Task: estimate the rVV10 result for monoclinic LiSO3F [C2/m, #12] (-1.5% biaxial strain in the (001) plane).
Answer: mean atomic volume 12 Å³/atom
Measurements on unstrained LiSO3F (C2/m) find a volume of 13.50 Å³/atom (diffraction).